DFT results

HSE gives Al substituting for Ga (site 3 of 3) in InGaP2 (P-4m2) (1 in 8) a computed largest energy gap near the Fermi level of 1.831 eV and a computed occupied-unoccupied gap of 1.831 eV. Experiment gives InGaP2 (phase not stated) a band gap of 1.83 eV (p-type).

DD-RSH-CAM predicts that C substituting for O (site 2 of 8) in BiTaO4 (P-1) (3.12% C) has a computed largest energy gap near the Fermi level of 2.752 eV, a computed occupied-unoccupied gap of 2.752 eV, a total spin moment per cell of 2 μB and a max. atomic spin moment m<sub>s</sub> of 1.167 μB. As measured, undoped BiTaO4 (P-1) has a band gap of 2.77 eV (powder, UV-visible diffuse reflectance).